trigonal In₄NAs₃ (space group P3m1) / DFT (PBEsol) / DOS within ~0.2 eV of E_F: 0.100 states/eV per atom
tetragonal Ir₂Fe₂TiZrSi₂ (space group P-4m2) / DFT (PBEsol) / enthalpy of formation: -0.68 eV atom⁻¹
trigonal InTaNbC (space group P-3m1) / r2SCAN+SOC / DOS within ~0.2 eV of E_F: 0.418 states/eV per atom
monoclinic CuCaF₆ (space group C2/m) / DFT (PBEsol) (remark: doubtful: the run may have ended in a false, metastable or unconverged electronic or spin state) / magnetic moment per atom: 0.00 μB per atom
orthorhombic BiIn₂S₄ (space group Imma), +3% uniaxial strain along [010] / DFT (r2SCAN) / average volume per atom: 26.0 A^3/atom
monoclinic SnMgP₂O₈ (space group C2/m), +1% biaxial strain in the (010) plane / B3PW91 / calculated bandgap energy: 5.13 eV
SiF4 (space group C2/c), +1% biaxial strain in the (001) plane / rVV10 / energy difference ΔE with respect to the unstrained lattice: 0.182 meV per atom / average in-plane normal stress (+ tensile, − compressive): 0.213 GPa
orthorhombic CuPd₆Nb (space group Amm2) / MS-B86bl / calculated bandgap energy: 0.00 eV
HfZr3CN2 (space group Imm2) / mBEEF / DOS within ~0.2 eV of E_F: 0.585 states/eV per atom
Fe (space group Fm-3m), spins parallel / DFT (PBEsol) / average volume per atom: 9.8 A^3/atom; vs experiment: Fe (Im-3m): volume 11.78 Å³/atom (298 K, diffraction)
orthorhombic BeLi₂SiTe₄ (space group Fmm2) / HSE12s (remark: doubtful: it includes the strain energy of another functional's geometry) / total energy with respect to the I-4-ordered phase: 48.97 meV per atom
MnGaGe (space group P4/nmm), spins ferromagnetic / LAK / DOS within ~0.4 eV of E_F: 0.413 states/eV per atom / spin polarization near E_F: -25.26 % / maximum local spin moment: 3.447 μ_B; vs experiment: MnGaGe (Cu2Sb type, P4/nmm): ordered moment 1.66 μB (for Mn, M(I) site)
monoclinic Li₃NaH₄Se₄ (space group P2) / PET-OMAD-S (machine-learned potential) / average volume per atom: 19.0 A^3/atom
orthorhombic HgBeGe₂P₄ (space group Ama2) / hybrid DFT (HSE06) / calculated bandgap energy: 0.62 eV
triclinic Ni₈Pt₂FeMn₅ (space group P-1), -3% biaxial strain in the (001) plane / HSEsol / magnetic moment per atom: 1.78 μB per atom
tetragonal BiCu₂AgSe₄ (space group I-42m) / r2SCAN+D4 / average volume per atom: 24.6 A^3/atom
triclinic C₅H₄N₂O₃Te₂ (space group P-1) / r2SCAN+D3(BJ) (remark: doubtful) / electron effective mass m*: 2.20 m_e
cubic LiH (space group Fm-3m) / WC / bulk elastic modulus: 38 GPa; vs experiment: bulk modulus 31.95 GPa (single crystal, 298 K, natural Li isotopes, adiabatic)
trigonal Sn₂TiO₆ (space group P-31m), P-31m order with 67% unlike pairs / DFT (r2SCAN) / average volume per atom: 11.3 A^3/atom
monoclinic Al₃AsS₃ (space group Cm) / DFT (PBEsol) / enthalpy of formation: -0.85 eV atom⁻¹
tetragonal Cu₂LiSbSe₄ (space group I-42m) / MACE-MPA-0 (machine-learned potential) / minimum optical phonon frequency ω_min at the Γ point (imaginary modes negative): 55.91 cm⁻¹
orthorhombic Zn₃CdS₂Se₂ (space group Pmm2) / DFT (PBEsol) (remark: doubtful) / orientationally averaged electronic relative permittivity ε_r,∞: 6.904 / direction-averaged n(0): 2.628
tetragonal HgBaKSb (space group P4₂/mmc) / MACE-MPA-0+D3(BJ) (machine-learned potential) / total energy with respect to the F-43m-ordered phase: 28.86 meV per atom
rhombohedral MoTa₄SSe₉ (space group R3m), +2.4% biaxial strain in the (0001) plane / rVV10 / DOS within ~0.4 eV of E_F: 0.582 states/eV per atom / energy difference ΔE with respect to the unstrained lattice: 14.93 meV per atom / average in-plane normal stress (+ tensile, − compressive): 4.345 GPa
monoclinic SnAu₆Ti (space group C2/m) / DFT (r2SCAN) / average volume per atom: 18.0 A^3/atom
trigonal Ni₂CdBr₆ (space group P-31m) / GW (G0W0 from HSE06) / calculated bandgap energy: 5.22 eV
ST12 Si / LC-ωPBE / calculated bandgap energy: 5.95 eV; vs experiment: Si (phase not stated): band gap 1.12 eV (298 K, indirect, bulk)
tetragonal Ni₂FeV (space group P4/mmm), -0.5% biaxial strain in the (001) plane / rev-vdW-DF2 (remark: doubtful) / magnetic moment per atom: 0.22 μB per atom
monoclinic Cu2SiS3 (space group Cc), +5.4% shear strain between [100] and [010] / r2SCAN+D3(BJ)-ATM / calculated bandgap energy: 1.65 eV; vs experiment: unstrained Cu2SiS3 (Cc): band gap 2.56 eV (powder)
MnAgF6 (space group R-3) / hybrid DFT (HSE06) / magnetic moment per atom: 0.25 μB per atom
orthorhombic Y₃Ba₇S₂ (space group Cmmm) / hybrid DFT (HSE06) / calculated bandgap energy: 0.00 eV
Nb2Cr3 (space group I4/mmm) / MS-B86bl (remark: doubtful: it includes the strain energy of another functional's geometry) / enthalpy of formation: 0.14 eV atom⁻¹